Simulation summary

| crystal | space group | system | method | remark | V/N [Å³/atom] | measured |
|---|---|---|---|---|---|---|
| VFeSr₂O₆ | P4/mmm | - | MACE-MPA-0 (machine-learned potential) | - | 12 | - |
| Hf₂CN | C2 | (001) in-plane biaxial strain of +0.75% | GGA-PBE | - | 12 | - |
| YLiCs₂Cl₆ | P4/mmm | P4/mmm ordered phase, 33% dissimilar pairs | PET-MAD-S 1.6 (machine-learned potential) | - | 31 | YLiCs2Cl6 (Fm-3m): volume 28.82 Å³/atom (diffraction) |
| V2N | P-3m1 | - | GGA-PBEsol | - | 10 | - |
| Fe₃LaCaO₇ | Cmm2 | - | PBE+U | - | 15 | - |
| Zn₃Al₅Au₄ | P4̄2m | - | PET-OMat-S (machine-learned potential) | - | 19 | - |
| AuSbS₂ | C2/m | - | GGA-PBE | - | 22 | - |
| cubic V₃Si | - | pressurized to 4 GPa | PET-OMat-S (machine-learned potential) | - | 13 | V3Si (Pm-3n) at ambient pressure: volume 13.30 Å³/atom (diffraction) |
| GaB₅P₆ | Cm | (001) in-plane biaxial strain of +0.75% | GFN1-xTB (tight binding) | - | 14 | - |
| zinc-blende GaSb | - | pressurized to 3 GPa | GGA-PBEsol | - | 27 | - |
| h-BN | P6₃/mmc | (0001) in-plane biaxial strain of +0.75% | LDA | - | 9 | unstrained BN (P63/mmc): volume 9.04 Å³/atom (diffraction) |
| Sn₂NiCo₂S₂ | C2/m | -1% uniaxial deformation along [001] | MACE-MPA-0 (machine-learned potential) | - | 16 | - |
| rock-salt PbS | - | -1.2% uniaxial deformation along [001] | r²SCAN | - | 26 | unstrained PbS (Fm-3m): volume 25.98 Å³/atom (200 K, diffraction) |
| willemite-II Si₃N₄ | - | - | PET-OMat-S+D3(BJ) (machine-learned potential) | - | 10 | Si3N4 (P63/m): volume 10.40 Å³/atom (295 K, diffraction) |
| Ag₂GeS₃ | Cc | - | LDA | - | 21 | Ag2GeS3 (Cmc21): volume 22.06 Å³/atom (diffraction) |
| tetragonal Nb₄N₃ | - | (001) in-plane biaxial strain of +1% | GGA-PBEsol | - | 12 | - |
| Mg₃STe₂ | I4̄m2 | - | GGA-PBE | - | 30 | - |
| NbLaSn₂O₆ | C2/m | - | GGA-PBE | - | 16 | - |
| ordered WS₁.₅Se₀.₅ | Pm | - | GFN1-xTB (tight binding) | - | 17 | - |
| MoSSe | P6̄m2 | -1.6% uniaxial deformation along [11̄00] | GFN1-xTB (tight binding) | doubtful: it relaxed to a cell whose proportions differ from the given one's by over 8% | 19 | - |
| LaNbO4 | I41/a | - | r²SCAN | - | 14 | LaNbO4 (C2/c): volume 13.95 Å³/atom (diffraction) |
| HgInO | Cmme | pressurized to 9 GPa | WC | doubtful | 17 | - |
| pyrite-type Bi₂Pt | - | - | GGA-PBE | - | 27 | volume 25.09 Å³/atom (diffraction) |
| PtRuMn₆N₂ | P4/mmm | - | GGA-PBEsol | doubtful | 11 | - |